barite-type PbSO4: theory against experiment

### Cohesive energy
| source | value | notes |
|---|---|---|
| r2SCAN meta-GGA | 4.44 eV/atom | calculated |
| r2SCAN+rVV10 | 4.54 eV/atom | calculated |
| RPA, on the r2SCAN structure | 4.16 eV/atom | calculated |
| diffusion Monte Carlo, on the r2SCAN structure | 4.41 eV/atom | calculated |
| lab | 2390.4 kJ/mol, or 4.1291 eV per atom | standard enthalpy of atomisation at 298 K |

### Density
| source | value | notes |
|---|---|---|
| r2SCAN meta-GGA | 6.3 g/cm³ | calculated |
| HSE06 hybrid DFT | 6.06 g/cm³ | calculated |
| r2SCAN+rVV10 | 6.45 g/cm³ | calculated |
| lab | 6.3 g/cm³ | - |
| lab | 6.34 g/cm³ | orthorhombic |
| lab | 6.2 g/cm³ | 298 K |
| lab | 6.38 g/cm³ | anglesite, measured specific gravity |

### Static dielectric constant
| source | value | notes |
|---|---|---|
| r2SCAN meta-GGA | 43.2 | calculated |
| lab | 14.3 | anglesite |
| lab | 15 | - |
| lab | 14 | anglesite, mineral, radio to microwave frequency |

### Highest zone-center phonon (calculated without LO-TO splitting)
| source | value | notes |
|---|---|---|
| HSE06 hybrid DFT | 1241 cm⁻¹ | calculated |
| lab | 1157 cm⁻¹ | Raman |

### Formation energy
| source | value | notes |
|---|---|---|
| PBE0 | -1.493 eV/atom | calculated |
| DFT (PBE) | -1.423 eV/atom | calculated |
| vdW-DF3-opt2 | -1.561 eV/atom | calculated |
| PET-OMat (a learned potential that was trained on PBE), at its own relaxed structure and not DFT's | -1.45 eV/atom | calculated |
| r2SCAN+D4 | -1.638 eV/atom | calculated |
| BEEF-vdW | -1.44 eV/atom | calculated |
| r2SCAN+rVV10, corrected for spin-orbit coupling | -1.577 eV/atom | calculated |
| PET-OMATPES (a learned potential that was trained on r2SCAN), at its own relaxed structure and not DFT's | -1.58 eV/atom | calculated |
| MACE-MPA-0 (a learned potential that was trained on PBE), at its own relaxed structure and not DFT's | -1.389 eV/atom | calculated |
| revTPSS | -1.407 eV/atom | calculated |
| BEEF-vdW, with its ensemble's spread | -1.44 eV/atom | calculated |
| HSE06 hybrid DFT | -1.481 eV/atom | calculated |
| B3LYP | -1.477 eV/atom | calculated |
| DFT (PBEsol) | -1.522 eV/atom | calculated |
| lab | -919.94 kJ/mol, or -1.5891 eV/atom | formation enthalpy, anglesite, 298 K |